DFT results

Within GGA-PBEsol, tetragonal Nb2Co (space group I4/mcm) is found to have a frequency of the lowest Γ-point optical mode (negative values denote imaginary frequencies) of 140.4 cm-1.

Within GGA-PBEsol, HfRuGa5 (space group P4/mmm) is found to have a frequency of the lowest Γ-point optical mode (negative values denote imaginary frequencies) of 89.19 cm-1, a basal-plane ρe-ph at room temperature of 19.35 micro-ohm cm, a ρc (phonon-limited, 300 K) of 27.95 micro-ohm cm, an electron-phonon coupling strength λ of 0.556 and an average distance an electron travels between collisions at room temperature of 5.656 nm.

rhombohedral Mg2HgZn2Se5 (space group R3m) was studied in r2SCAN+D3(BJ)+SOC, where its ΔHf equals -0.94 eV atom⁻¹.

monoclinic CdZn2Se3 (space group Cc) was studied in GGA-PBEsol, where its ΔHf equals -0.63 eV atom⁻¹.

monoclinic BaSrPdPtH8 (space group Cm) was studied in MACE-MPA-0 (machine-learned potential), where its speed of sound (shear waves, polycrystal) equals 1.746 km s⁻¹ and its Debye temperature from elastic constants equals 241.9 K.

Within r²SCAN, monoclinic K2CaI4 (space group C2/m) is found to have an ε(0) of 6.6.

rhombohedral Li7TaO6 (space group R3) (-2.25% biaxial strain in the (11-20) plane) was studied in r²SCAN, where its V/N equals 8.9 Å3/atom.

Within GGA-PBEsol, trigonal GaAlN2 (space group P3m1) is found to have an energy relative to the R3m phase of -10.60 meV per atom.

Within N12, orthorhombic CaB2O4 (space group Cccm) is found to have a V/N of 9.4 Å3/atom. Experimentally, CaB2O4 (Pccn) has a volume of 10.35 Å³/atom (diffraction).

tetragonal BiAsO4 (space group I4_1/a) (-1.5% biaxial strain in the (110) plane) was studied in DFT-LDA, where its E(ε) − E(0) equals 3.711 meV per atom and its average in-plane stress (tensile positive) equals -3.187 GPa.

3C-SiC (space group F-43m) was studied in AFQMC, where its cohesive energy per atom equals 6.468 eV atom⁻¹. Measurements on it find a cohesive energy of 6.34 eV per atom (β (cubic)).

WC-type ZrSe was studied in BEEF-vdW, where its DOS within ~0.2 eV of EF equals 0.112 states/eV per atom.

rhombohedral Ir4Ni (space group R-3m) (-1% biaxial strain in the (0001) plane) was studied in PET-OMat-S (machine-learned potential), where its V/N equals 13.7 Å3/atom.

Within r2SCAN+rVV10, tetragonal RuNiAgAl2 (space group I4mm) (+2.25% biaxial strain in the (001) plane, other dimensions held) is found to have a calculated energy band gap of 0.00 eV.

hexagonal WS (space group P-6m2) was studied in r2SCAN-L, where its ΔHf equals 0.17 eV atom⁻¹.

tetragonal CdNi2AuN (space group P4/mmm) was studied in AM05, where its DOS within ~0.2 eV of EF equals 0.766 states/eV per atom.

monoclinic MnCoNi3 (space group Cm) was studied in MACE-MPA-0 (machine-learned potential), where its ΔHf equals -0.02 eV atom⁻¹.

tetragonal InAlB2N4 (space group I-42m) was studied in PET-OMAD-S (machine-learned potential), where its incompressibility equals 232 GPa.

tetragonal Ti2Pd2NiCuZn2 (space group P-4m2) was studied in GGA-PBEsol, where its incompressibility equals 167 GPa.

orthorhombic Y6Zn3AlGa2 (space group Immm) (+1.2% uniaxial strain along [001]) was studied in HISS, where its calculated energy band gap equals 0.00 eV.

Within SevenNet-0 (machine-learned potential), tetragonal Mg6CuGa (space group I4/mmm) is found to have a V/N of 20.0 Å3/atom.

Within PET-MAD-S 1.6 (machine-learned potential), tetragonal B2PSb (space group P-4m2) (+3.38% shear strain between [110] and [001]) is found to have a mean κ_lat (T = 300 K) of 175.6 W/m-K, an in-plane (⊥ c) lattice thermal conductivity at room temperature of 189.1 W/m-K, a lattice thermal conductivity κL along c at room temperature of 148.6 W/m-K and a mean κ_lat of the monoisotopic crystal at room temperature of 222.8 W/m-K.

rhombohedral BeCd2ZnTe4 (space group R3m) was studied in GGA-PBEsol, where its Debye temperature from elastic constants equals 195.8 K.

Within HSE, monoclinic CsHS3 (space group P2_1) is found to have a ΔHf of -0.52 eV atom⁻¹.